DFT results

AM05 gives rock-salt silver bromide [Fm-3m] (-0.5% biaxial strain parallel to (111)) an electron effective mass m* of 0.20 m₀. Measurements on unstrained AgBr (rocksalt, Fm-3m) find an electron mass of 0.288 m_e (polaron mass, cyclotron resonance).
GFN1-xTB (tight binding) predicts that TiMoSe4 [P-6m2] (+2% uniaxial strain parallel to [0001]) (remark: doubtful: it relaxed to a cell whose proportions differ from the given one's by over 8%) has a DOS within ~0.2 eV of EF of 0.250 states/eV per atom, an energy relative to the unstrained structure of 1.233 meV atom⁻¹ and a uniaxial stress (+ tensile, − compressive) of 1.268 GPa.
GGA-PBEsol predicts that YbNiSb [F-43m] (-1.2% biaxial strain parallel to (001)) has an average volume per atom of 20 Å³ per atom. In experiments on unstrained YbNiSb (F-43m), the volume is 20.23 Å³/atom (diffraction).
SevenNet-0 (machine-learned potential) gives 6H-germanium carbide (initially P63mc) a formation enthalpy of 0.4 eV/atom.